Calculated properties

Calculations on rhombohedral CoPt$_{2}$NiSi$_{2}$ in R3m with r2SCAN yield a volume of 13.7 Å³ per atom.
Calculations on trigonal AuSbAsCl in P3m1 (P = 2 GPa) with PBE yield a volume of 22.9 Å³ per atom.
When BaCl2 (Fm-3m) is measured, the volume is 32.95 Å³/atom (diffraction). Calculations on cubic BaCl$_{2}$ in Fm-3m with LDA yield a volume of 30.7 Å³ per atom.
Calculations on tetragonal BaCa$_{2}$PbO in P4/mmm with PBEsol yield a volume of 25.9 Å³ per atom.
With MACE-MPA-0+D3(BJ) (machine-learned potential), we obtain for rhombohedral ordered Ga$_{0.5}$Al$_{0.5}$Sb in R3m a volume of 28.8 Å³ per atom.
Calculations on monoclinic ordered Ge$_{0.5}$Si$_{2.5}$N$_{4}$ in Pm with SevenNet-0+D3(BJ) (machine-learned potential) yield a volume of 10.8 Å³ per atom.
Calculations on monoclinic PtPdSe$_{4}$ in P2$_{1}$/c ([001] axis strained uniaxially by +2%) with rev-vdW-DF2 yield a volume of 22.2 Å³ per atom.
Calculations on trigonal Cr$_{2}$Nb$_{4}$C$_{3}$ in P-3m1 with PET-OMat-S (machine-learned potential) yield a volume of 12.9 Å³ per atom.
Calculations on hexagonal CdZn$_{2}$S$_{3}$ in P6$_{3}$mc with revPBE yield a volume of 22.6 Å³ per atom.
Calculations on trigonal Ta$_{3}$Cr$_{3}$C$_{4}$ in P3m1 with PBE yield a volume of 11.3 Å³ per atom.
Measurements on Cr2O3 (R-3c) find a volume of 9.64 Å³/atom (298 K, diffraction). With BLYP, we obtain for rhombohedral Cr$_{2}$O$_{3}$ in R-3c a volume of 10.1 Å³ per atom.
With PBE, we obtain for monoclinic ordered In$_{0.4}$Ga$_{0.6}$N in C2 a volume of 13.3 Å³ per atom.
With RPBE, we obtain for rhombohedral CuMgSe$_{2}$ in R3m ([0001] axis strained uniaxially by -2%) a volume of 25.5 Å³ per atom.
Measurements on unstrained AlN (P63mc) find a volume of 10.43 Å³/atom (diffraction). With MEAM (force field), we obtain for w-AlN ((0001) in-plane biaxial strain of +0.75%) a volume of 10.5 Å³ per atom.
As measured, HfO2 (P21/c) has a volume of 11.53 Å³/atom (diffraction). With PBEsol, we obtain for HfO2 in C2/m a volume of 14.3 Å³ per atom.
Calculations on ErNbO2 in #166 with PBEsol yield a volume of 11.8 Å³ per atom.
Calculations on trigonal VWN$_{2}$ in P-3m1 with LDA yield a volume of 9.1 Å³ per atom.
In experiments on Cu3Sn (Pmmn) at ambient pressure, the volume is 14.05 Å³/atom (diffraction). Calculations on Cu3Sn in Pmmn (at 3 GPa) with PBE yield a volume of 14.3 Å³ per atom.
Calculations on orthorhombic AgCu$_{2}$Al$_{3}$ in Fmm2 with PET-OMat-S (machine-learned potential) yield a volume of 15.2 Å³ per atom.
When unstrained WB2 (P63/mmc) is measured, the volume is 8.91 Å³/atom (diffraction). With PET-MAD-S 1.6 (machine-learned potential), we obtain for hP12-WB$_{2}$ ((10-10) in-plane biaxial strain of +0.5%) a volume of 9.2 Å³ per atom.
With PBEsol, we obtain for orthorhombic Y$_{2}$Sc$_{5}$GaN$_{8}$ in C222 a volume of 11.8 Å³ per atom.
With PBE, we obtain for monoclinic PtPdNi$_{2}$Ge$_{4}$ in Pm ((001) in-plane biaxial strain of +1%) a volume of 15.5 Å³ per atom.
Experimentally, CdF2 (Fm-3m) has a volume of 13.03 Å³/atom (diffraction). With CHGNet 0.3.0 (machine-learned potential), we obtain for fluorite CdF$_{2}$ a volume of 13.8 Å³ per atom.
Calculations on monoclinic ordered In$_{0.75}$Ga$_{0.25}$N in Cm ((001) in-plane biaxial strain of +1.2%) with PBE yield a volume of 15.1 Å³ per atom.